Calculated properties

Ca3NSb [#194] by LDA => atomic volume 22.7 Å³ per atom [observed: Ca3NSb (Pm-3m): volume 22.87 Å³/atom (diffraction)]